First-principles data

When stannite-type Cu2HgSnSe4 is calculated with r²SCAN, the mean atomic volume is 24.7 A^3/atom. When it is measured, the volume is 24.25 Å³/atom (diffraction). We ran r²SCAN on K2AgSbBr6 (Fm-3m) and found that its mean atomic volume is 34.4 A^3/atom. We ran GGA-PBEsol on CsRbPdIBr5 (Imm2) and found that its mean atomic volume is 32.9 A^3/atom. When In2GaAlN4 (P3m1) ((0001)-plane biaxial strain: +0.5%) is calculated with PET-MAD-S 1.6 (machine-learned potential), the mean atomic volume is 13.3 A^3/atom. When Sn2Ge2SeSTe2 (Pm) ((001)-plane biaxial strain: +3%) is calculated with DFT-LDA, the mean atomic volume is 26.2 A^3/atom. When NiAs-type PtSn (P63/mmc) is calculated with PET-MAD-S 1.6 (machine-learned potential), the mean atomic volume is 20.3 A^3/atom. In the lab, it shows a volume of 19.91 Å³/atom (diffraction). We ran PET-OMat-S (machine-learned potential) on Sr2PdAu3Ge4 (C222) and found that its mean atomic volume is 21.7 A^3/atom. When ordered Ba0.25Ca0.75 (Fm-3m) is calculated with r²SCAN, the mean atomic volume is 47.2 A^3/atom.